Calculated properties

Measurements on KTaO3 (Pm-3m) find a thermal conductivity of 13.1 W/(m K) (300 K). Boltzmann equation in r²SCAN predicts that cubic perovskite KTaO3 (temperature: 300) has a r2SCAN BTE lattice thermal conductivity at 300 K, averaged over x, y and z of 9.43 W m⁻¹ K⁻¹, a κ_lat along the lowest-conductivity axis (T = 300 K, BTE, r²SCAN) of 9.43 W m⁻¹ K⁻¹, an anisotropy factor κ_lat(max)/κ_lat(min) at T = 300 K from the BTE with the r2SCAN meta-GGA of 1.00, a mean fractional phonon linewidth at T = 300 K from r²SCAN Boltzmann transport calculations of 2.80 % and an off-diagonal share of the lattice thermal conductivity at 300 K from r2SCAN Boltzmann transport of 7.00 %.

Boltzmann equation in r²SCAN+rVV10 gives MgHgTe2 [R3m, no. 160] (temperature: 300) a r2SCAN BTE lattice thermal conductivity at 300 K, averaged over x, y and z of 1.52 W m⁻¹ K⁻¹, a κ_lat along the lowest-conductivity axis (T = 300 K, BTE, r²SCAN) of 1.04 W m⁻¹ K⁻¹, an anisotropy factor κ_lat(max)/κ_lat(min) at T = 300 K from the BTE with the r2SCAN meta-GGA of 1.69, a mean fractional phonon linewidth at T = 300 K from r²SCAN Boltzmann transport calculations of 5.91 % and an off-diagonal share of the lattice thermal conductivity at 300 K from r2SCAN Boltzmann transport of 4.79 %.

Boltzmann equation in r²SCAN+rVV10 predicts that CsCdAs [P4/nmm, no. 129] (temperature: 300) has a r2SCAN BTE lattice thermal conductivity at 300 K, averaged over x, y and z of 1.73 W m⁻¹ K⁻¹, a κ_lat along the lowest-conductivity axis (T = 300 K, BTE, r²SCAN) of 0.77 W m⁻¹ K⁻¹, an anisotropy factor κ_lat(max)/κ_lat(min) at T = 300 K from the BTE with the r2SCAN meta-GGA of 2.86, a mean fractional phonon linewidth at T = 300 K from r²SCAN Boltzmann transport calculations of 3.26 % and an off-diagonal share of the lattice thermal conductivity at 300 K from r2SCAN Boltzmann transport of 4.01 %.

Boltzmann equation in r²SCAN predicts that InRe3N6 [P6322, no. 182] (temperature: 300) has a r2SCAN BTE lattice thermal conductivity at 300 K, averaged over x, y and z of 27.37 W m⁻¹ K⁻¹, a κ_lat along the lowest-conductivity axis (T = 300 K, BTE, r²SCAN) of 6.48 W m⁻¹ K⁻¹, an anisotropy factor κ_lat(max)/κ_lat(min) at T = 300 K from the BTE with the r2SCAN meta-GGA of 5.84, a mean fractional phonon linewidth at T = 300 K from r²SCAN Boltzmann transport calculations of 0.60 % and an off-diagonal share of the lattice thermal conductivity at 300 K from r2SCAN Boltzmann transport of 1.00 %.